Calculated properties

compound  symmetry  case  functional  remark  result  expt.
HfV<sub>3</sub>Ga<sub>2</sub>C<sub>2</sub> (hafnium vanadium gallium carbide)  P3m1, No. 156  -  r²SCAN  -  electronic DOS in a window of about ±0.2 eV centered on the Fermi energy 0.516 states/eV per atom  -
4H-ZnS  P6<sub>3</sub>mc, No. 186  uniaxially strained by +1% along [0001]  HSE06  -  computed smallest valence-to-conduction band gap at the same k-point 3.235 eV; ΔE vs. the undeformed cell 1.193 meV/atom; uniaxial stress σ (positive in tension) 1.171 GPa  unstrained ZnS (4H, P63mc): band gap 3.85 eV
NbNi2Al  P4/mmm  -  AM05  -  V/N 12.7 A^3/atom  -
ordered Sc<sub>0.25</sub>Ga<sub>0.25</sub>Al<sub>0.5</sub>N  R3m, No. 160  -  PET-OMAD-S+D3(BJ) (machine-learned potential)  -  lowest q = 0 optical phonon frequency ν<sub>opt</sub> (minus sign if imaginary) 84.23 1/cm  -
InAl<sub>6</sub>Sb<sub>3</sub>As<sub>4</sub>  C2/m, No. 12  at 8 GPa  PBEsol  -  lowest q = 0 optical phonon frequency ν<sub>opt</sub> (minus sign if imaginary) 49.29 1/cm  -
CaSn2S3  I4/mmm  +1.5% uniaxial strain along [100], other dimensions held  vdW-DF3-opt2  -  ΔE vs. the undeformed cell 1.557 meV/atom; uniaxial stress σ (positive in tension) 1.506 GPa  -
Ra3BaO4  Cmmm  -  r²SCAN  -  static dielectric constant 116.4  -
Ba2Ag2CoO2Se2  I4/mmm  -  r2SCAN+SOC  -  computed energy band gap 0.00 eV  band gap 1.49 eV (optical)
galena (PbS)  -  uniaxially strained by +1.5% along [110]  rVV10  -  V/N 27.5 A^3/atom  unstrained PbS (Fm-3m): volume 25.98 Å³/atom (200 K, diffraction)
SbN9  R-3  at 8 GPa  HSE06+D3(BJ)  without LO-TO splitting  highest Γ-point phonon frequency 2314 1/cm  -
ScInSe<sub>2</sub> (scandium indium selenide)  P6<sub>3</sub>/mmc, No. 194  (0001) biaxial strain, ε = +1%  r2SCAN-L  -  ΔE vs. the undeformed cell 1.150 meV/atom; average of the two in-plane principal stresses (tension taken as positive) 0.830 GPa  -
Hf<sub>2</sub>S (hafnium sulfide)  P6<sub>3</sub>/mmc, No. 194  (0001) in-plane biaxial strain of +1.5%, no out-of-plane cell relaxation  MS-B86bl  -  electronic DOS in a window of about ±0.2 eV centered on the Fermi energy 0.427 states/eV per atom; ΔE vs. the undeformed cell 7.310 meV/atom; average of the two in-plane principal stresses (tension taken as positive) 4.177 GPa  -
ordered Ba<sub>0.75</sub>Ca<sub>0.25</sub>Te  Cmmm, No. 65  -  PBEsol  -  computed energy band gap 1.37 eV  -
BaAgAuSe<sub>2</sub> (barium silver gold selenide)  Cmme, No. 67  -  B1WC  -  computed smallest valence-to-conduction band gap at the same k-point 1.662 eV  -
Mg<sub>4</sub>OTe<sub>3</sub>  R3m, No. 160  -  PBEsol  without LO-TO splitting  highest Γ-point phonon frequency 589 1/cm  -
Cr-Mn-Al compound Cr<sub>2</sub>Mn<sub>3</sub>Al  P4/mmm, No. 123  (001) biaxial strain, ε = -1.5%  HSEsol  -  V/N 10.6 A^3/atom  -
RbVCl<sub>6</sub> (rubidium vanadium chloride)  F-43m, No. 216  -  PBEsol  without LO-TO splitting  highest Γ-point phonon frequency 341 1/cm  -
Mo-Al-Ni compound Mo<sub>3</sub>AlNi<sub>2</sub>  P3m1, No. 156  -  r²SCAN  without LO-TO splitting  highest Γ-point phonon frequency 370 1/cm  -
cubic TiC  -  uniaxially strained by +1.5% along [110]  MEAM (force field)  -  V/N 10.9 A^3/atom  unstrained TiC (Fm-3m): volume 10.13 Å³/atom (diffraction)
Ti-Rh-Au compound Ti<sub>4</sub>RhAu<sub>3</sub>  I4/mmm, No. 139  -  HSE06  -  V/N 15.9 A^3/atom  -
KGaSe<sub>2</sub> (potassium gallium selenide)  C2/c, No. 15  (001) biaxial strain, ε = +0.8%  TASK  -  computed smallest valence-to-conduction band gap at the same k-point 3.800 eV  -
BaMoO4  I41/amd  -  PBEsol  -  bulk modulus B<sub>0</sub> 56 GPa  BaMoO4 (scheelite, I41/a): bulk modulus 56 GPa (high-pressure synchrotron powder X-ray diffraction)
GaBAs<sub>2</sub>  R3m, No. 160  (10-10) biaxial strain, ε = -0.5%  SOGGA11-X  -  computed smallest valence-to-conduction band gap at the same k-point 2.744 eV  -
Al<sub>2</sub>ZnGeO<sub>6</sub>  R3, No. 146  -  r2SCAN+D3(BJ)-ATM  -  computed smallest valence-to-conduction band gap at the same k-point 4.437 eV  -